Calculated properties

Q: What does r2SCAN+rVV10 with independent particles and HSE06's gap, where absorption reaches 1 per μm give for hexagonal TaVH2Se4 in P-6m2, no. 187 (gap: HSE06, wavelength: 589, thickness: 500) (remark: by direct transitions alone, 1.01 eV above the indirect gap)?
A: The photon energy at which absorption reaches 1 per μm is 2.51 eV.

Task: estimate the r2SCAN result for monoclinic Na6Ge2O7 in C2/c, no. 15.
Answer: density 3.22 g/cm³, energy above competing phases 26 meV/atom and cohesive energy 4.15 eV/atom

Task: estimate the r2SCAN+U+V result for alpha-MoCl3 in C2/m, no. 12 (element: Mo).
Answer: mean U by linear response in r2SCAN 3.32 eV and mean V to the ligands by linear response in r2SCAN 0.21 eV

Q: What does r2SCAN give for cubic YbLuMg2 in Fm-3m, no. 225?
A: The magnetic moment is 0.00 μB/atom.

Task: estimate the r2SCAN result for orthorhombic CsKFe2O4 in P2221, no. 17.
Answer: density 4.23 g/cm³, energy above competing phases 7 meV/atom and cohesive energy 4.56 eV/atom

Task: estimate the r2SCAN result for tetragonal SrCoAsF in P4/nmm, no. 129 (remark: the magnetic order is undecided).
Answer: largest atomic moment 0.64 μB, magnetisation 0.10 T, size of the spin polarisation at Fermi level 35 % and lead of parallel spins over the best other order 0.0 meV per magnetic atom

Q: What does PBE give for rhombohedral Cs2LiScCl6 in R-3m, no. 166?
A: The density is 3.03 g/cm³, the energy above competing phases is -2 meV/atom and the cohesive energy is 3.69 eV/atom.

Task: estimate the PBE result for monoclinic Gd2MoO5 in C2/m, no. 12.
Answer: density 7.29 g/cm³, energy above competing phases 19 meV/atom, cohesive energy 6.58 eV/atom and states at Fermi level 0.36 per eV per atom

Task: estimate the PBE result for half-Heusler ScAuSn in F-43m (no spin).
Answer: volume 23.0 Å³/atom
In experiments on ScAuSn (F-43m), the volume is 22.04 Å³/atom (diffraction).

Q: What does r2SCAN give for hexagonal BaCaPb in P63/mmc, no. 194?
A: The volume is 38.2 Å³/atom.

Q: What does r2SCAN give for tetragonal FeBeSi in I4mm, no. 107?
A: The formation energy is -0.25 eV/atom.

Task: estimate the r2SCAN result for orthorhombic GdRe4GeSi in Amm2, no. 38.
Answer: magnetic moment 0.00 μB/atom

Task: estimate the HSE06 result for trigonal KAlW2O8 in P-3m1, no. 164.
Answer: calculated band gap 6.30 eV

Q: What does r2SCAN+U give for orthorhombic K3Ni2F8 in Cmmm, no. 65?
A: The calculated least direct gap is 0.43 eV.

Task: estimate the r2SCAN result for tetragonal TaCo2Ni7 in P4/nmm, no. 129 (remark: the magnetic order is undecided).
Answer: magnetic moment 0.64 μB/atom

Q: What does r2SCAN give for tetragonal BaSrIrH5 in P4/nmm, no. 129?
A: The volume is 15.0 Å³/atom.